{"formula": "In2MnFeO6 (indium manganese iron oxide)", "sg": "P-6m2", "case": "+3.38% shear deformation between [0001] and [1-100]", "xc": "DFT-PBEsol", "highest spin magnetic moment among all atomic sites [μB]": 3.849}
{"formula": "CoP2O4", "sg": "P42/mbc", "xc": "PBE+U", "highest spin magnetic moment among all atomic sites [μB]": 2.730}
{"formula": "CuVCl2F", "sg": "C2/m", "case": "4.5 GPa", "xc": "optB88-vdW+U", "highest spin magnetic moment among all atomic sites [μB]": 2.644}
{"formula": "CsMnPtF5", "sg": "Imma", "xc": "PBE+U", "highest spin magnetic moment among all atomic sites [μB]": 4.660}
{"formula": "Ba4MnNiO6 (barium manganese nickel oxide)", "sg": "Cc", "xc": "PBE+U", "highest spin magnetic moment among all atomic sites [μB]": 4.440}
{"formula": "rutile molybdenum dioxide", "sg": "P42/mnm", "xc": "PW91", "highest spin magnetic moment among all atomic sites [μB]": 1.697}
{"formula": "SrCdCr4O8 (strontium cadmium chromium oxide)", "sg": "Immm", "xc": "PBE+U", "highest spin magnetic moment among all atomic sites [μB]": 2.950}
{"formula": "Bi2FeScO6 (bismuth iron scandium oxide)", "sg": "R3", "xc": "LDA+U", "highest spin magnetic moment among all atomic sites [μB]": 4.097}
{"formula": "B2 HfCo", "sg": "Pm-3m", "case": "at 4 GPa", "xc": "DFT-PBE", "remark": "not the ground state; doubtful", "highest spin magnetic moment among all atomic sites [μB]": 0.795}
{"formula": "CoF2", "sg": "P42/mnm", "xc": "r2SCAN+rVV10", "highest spin magnetic moment among all atomic sites [μB]": 2.742, "expt.": "ordered moment 2.57 μB (rutile, powder, for Co, neutron diffraction)"}
{"formula": "Cr6ReO12 (chromium rhenium oxide)", "sg": "R-3", "xc": "DFT-r2SCAN", "highest spin magnetic moment among all atomic sites [μB]": 2.960}
{"formula": "SrCo2P3 (strontium cobalt phosphide)", "sg": "P21/c", "xc": "DFT-PBE", "highest spin magnetic moment among all atomic sites [μB]": 0.410}
{"formula": "V4Ni3O6F6", "sg": "C2", "xc": "DFT-r2SCAN", "highest spin magnetic moment among all atomic sites [μB]": 1.810}
{"formula": "Li-Ca-Ni compound LiCa2Ni7", "sg": "P-4m2", "xc": "DFT-PBE", "highest spin magnetic moment among all atomic sites [μB]": 0.460}
{"formula": "CrTiO3F2", "sg": "Cmcm", "xc": "DFT-r2SCAN", "highest spin magnetic moment among all atomic sites [μB]": 2.360}
{"formula": "NaBa3Ru2O9", "sg": "P63/mmc", "xc": "WC", "remark": "not the ground state", "highest spin magnetic moment among all atomic sites [μB]": 0.001}
{"formula": "CuZn5O6 (copper zinc oxide)", "sg": "Cm", "xc": "DFT-PBE", "highest spin magnetic moment among all atomic sites [μB]": 0.567}
{"formula": "normal spinel manganese gallate", "xc": "PBE+U", "highest spin magnetic moment among all atomic sites [μB]": 4.580, "expt.": "ordered moment 3.6 μB (spinel, for Mn, Mn2+ on tetrahedral A sites, neutron diffraction)"}
{"formula": "La2FeAlO6 (lanthanum iron aluminum oxide)", "sg": "P4/mmm", "xc": "HSE03", "highest spin magnetic moment among all atomic sites [μB]": 4.208}
{"formula": "MgNiO2 (magnesium nickel oxide)", "sg": "R-3m", "case": "biaxially strained by -2.4% in the (0001) plane", "xc": "PW91", "highest spin magnetic moment among all atomic sites [μB]": 1.547}
{"formula": "Fe2IrB2", "sg": "Pnnm", "xc": "DFT-PBE", "highest spin magnetic moment among all atomic sites [μB]": 2.210}
{"formula": "BaMnSb2 (barium manganese antimonide)", "sg": "I4/mmm", "case": "biaxially strained by -1% in the (001) plane", "xc": "DFT-PBE", "highest spin magnetic moment among all atomic sites [μB]": 3.757, "strain energy Es [meV per atom]": 1.502, "⟨σ∥⟩ (tension positive) [GPa]": -0.802, "expt.": "BaMnSb2 (I4/mmm): ordered moment 3.95 μB (for Mn, at 4 K, by neutron diffraction, on a single crystal)"}
{"formula": "spinel cadmium chromite", "sg": "Fd-3m", "case": "AFM stacking of FM (001) layers", "xc": "SCAN", "highest spin magnetic moment among all atomic sites [μB]": 2.814}
{"formula": "Mn2LiGe3O9", "sg": "P-1", "xc": "PBE+U", "highest spin magnetic moment among all atomic sites [μB]": 4.620}
{"formula": "CuCrO2 (cuprous chromite)", "sg": "C2/m", "case": "biaxially strained by -0.5% in the (001) plane", "xc": "DFT-PBEsol", "highest spin magnetic moment among all atomic sites [μB]": 2.646, "strain energy Es [meV per atom]": 0.383, "⟨σ∥⟩ (tension positive) [GPa]": -0.982, "expt.": "CuCrO2 (R-3m): ordered moment 2.8 μB (for Cr, give or take 0.2, the largest moment of an elliptical helix, at 5 K, by neutron diffraction, on a single crystal)"}
{"formula": "VOCl (vanadium(III) oxychloride)", "sg": "P2/c", "xc": "rev-vdW-DF2", "highest spin magnetic moment among all atomic sites [μB]": 1.443, "expt.": "ordered moment 1.3 μB (monoclinic low-temperature phase, P112/n, for V, 2 K, neutron powder diffraction)"}
{"formula": "In2MnSnTe4 (indium manganese tin telluride)", "sg": "I-42m", "xc": "revPBE", "highest spin magnetic moment among all atomic sites [μB]": 4.042}
{"formula": "CoC2N2S2", "case": "sheet", "xc": "DFT-PBE", "highest spin magnetic moment among all atomic sites [μB]": 0.744}
{"formula": "La2CoNbS6 (lanthanum cobalt niobium sulfide)", "sg": "P4/mmm", "xc": "DFT-PBEsol", "remark": "doubtful", "highest spin magnetic moment among all atomic sites [μB]": 0.253}
{"formula": "FeBiLaScO6", "sg": "R3", "case": "uniaxial strain ∥ [0001]: +1.5%", "xc": "PBE0", "remark": "not the ground state", "highest spin magnetic moment among all atomic sites [μB]": 3.975}
{"formula": "rhodochrosite (manganese carbonate)", "sg": "R-3c", "xc": "DFT-PBE", "highest spin magnetic moment among all atomic sites [μB]": 4.393, "expt.": "ordered moment 5 μB (calcite, for Mn)"}
{"formula": "FeTaF6", "sg": "P42/mcm", "xc": "PBE+U", "highest spin magnetic moment among all atomic sites [μB]": 3.750}